DFT results

| compound | symmetry | case | method | remark | result | experiment |
|---|---|---|---|---|---|---|
| Ga₂TeSe | - | two-dimensional crystal, uniaxial ε = +1% along the shortest lattice translation | PBE | - | E_strained − E_unstrained 0.534 meV/atom; 2D uniaxial stress σ (positive in tension) 0.574 N/m | - |
| CaSnCl₄ | P4/nmm | at 4 GPa | rev-vdW-DF2 | - | conduction-band effective mass 0.52 m0 | - |
| CdSe₂O₅ | C2/c | - | PBEsol | - | lattice parameter along the a axis 8.098 Å; lattice constant b 11.35 Å; cell parameter along the c axis 5.919 Å; crystallographic density D_x 4.849 g cm⁻³; mean nearest-neighbor separation 1.781 Å; conventional unit-cell parameter β 118.1 ° | a = 8.024, b = 11.319, c = 6.02 Å (on the paper's own axes) |
| TiPtNi2Si4 | Pm | - | LDA (VWN) | - | electronic density of states near the Fermi level (within about 0.2 eV) 0.482 states/eV per atom | - |
| GaS | P-6m2 | - | GW (G0W0@PBE) | - | theoretical E_g^dir 2.652 eV | GaS (P63/mmc): smallest direct gap = 2.92 eV (modulated reflectance at room temperature) |
| InAl4GaN6 | P3m1 | - | PET-OMat-S (machine-learned potential) | - | Voigt–Reuss–Hill shear modulus 105.1 GPa; modulus of elasticity (Hill average) 261.8 GPa; single-crystal elastic constant C11 319.1 GPa; single-crystal elastic constant C12 110.2 GPa; single-crystal elastic constant C13 82.39 GPa; single-crystal elastic constant C33 354.5 GPa | - |
| antifluorite K₂O | - | - | PBE | - | Voigt-Reuss-Hill Poisson ratio ν_VRH 0.303; longitudinal sound speed in the polycrystalline material 4.810 km s⁻¹; S-wave velocity of the polycrystalline material 2.558 km s⁻¹; Debye temperature from elastic constants 302.5 K | - |
| PbSbAsO₆ | P-31c | +1.2% biaxial strain parallel to (0001) | HSE06@PBE | - | theoretical band gap E_g 2.99 eV | - |
| Mn₂CuNiIn₈ | P422 | - | PBEsol | - | electronic density of states near the Fermi level (within about 0.4 eV) 0.482 states/eV per atom; spin polarization around the Fermi energy 0.56 %; largest local spin magnetic moment μ_spin 2.929 Bohr magnetons | - |
| ZrTi₃O₈ | Cm | +3% (010) biaxial strain, out-of-plane dimension fixed | vdW-DF-C09 | - | m_h* (harmonic average over directions) 2.189 m0 | - |
| HfZr₂TiO₈ | C222 | +3% biaxial strain parallel to (001) | PBEsol | doubtful | m_h* (harmonic average over directions) 2.006 m0 | - |
| Sc₄InAlN₆ | C2/m | ε_[001] = -2%, uniaxial | PBE | - | E_strained − E_unstrained 5.149 meV/atom; applied uniaxial stress (σ > 0 for tension) -7.414 GPa | - |
| ScGeGaTe₄ | - | two-dimensional crystal | PBEsol | - | electronic density of states near the Fermi level (within about 0.2 eV) 0.377 states/eV per atom | - |
| fcc Ag | - | - | PBE | - | average volume per atom 17.8 Å^3/atom | volume = 16.87 Å³/atom (diffraction) |
| Te₂V₂O₉ | Fdd2 | +2% (001) biaxial strain, out-of-plane dimension fixed | PBE | - | E_strained − E_unstrained 1.232 meV/atom; mean in-plane normal stress in the tension-positive convention 1.029 GPa | - |
| WMo | R3 | - | PBE | - | theoretical band gap E_g 0.00 eV | - |
| anti-CdI2-type Ta₂C | - | -2% biaxial strain parallel to (0001) | PBE | - | average volume per atom 13.6 Å^3/atom | unstrained Ta2C (P-3m1): volume = 13.77 Å³/atom (293 K, diffraction) |
| RbAu₃PI | P3m1 | - | PBEsol | doubtful: the gap is so narrow that the bands may be crossed or inverted | theoretical E_g^dir 0.497 eV | - |
| Pb₂SnTiO₆ | P4mm | - | MACE-MPA-0 (machine-learned potential) | without LO-TO splitting | highest phonon wavenumber at q = 0 (without LO–TO splitting) 828 1/cm | - |
| Zn₂SnGeO₆ | R3 | +1.5% biaxial strain parallel to (0001) | GLLB-SC | doubtful | m_h* (harmonic average over directions) 3.622 m0 | - |
| CdZnP₂S₆ | C2 | -1% biaxial strain parallel to (001) | PBE+D3(BJ) | - | m_h* (harmonic average over directions) 0.813 m0; E_strained − E_unstrained 2.035 meV/atom; mean in-plane normal stress in the tension-positive convention -1.456 GPa | - |
| fcc Pt | - | +2.4% biaxial strain parallel to (111) | LAK | - | average volume per atom 16.3 Å^3/atom | unstrained Pt (Fm-3m): volume = 15.08 Å³/atom (diffraction) |
| NaCl-type NaI | - | -1.2% biaxial strain parallel to (001) | LDA | - | E_strained − E_unstrained 1.542 meV/atom; mean in-plane normal stress in the tension-positive convention -0.692 GPa | - |
| YSc₂Al₃N₆ | Cm | - | PBEsol | - | Al-site bond length averaged over the 6 nearest neighbours 2.130 Å | - |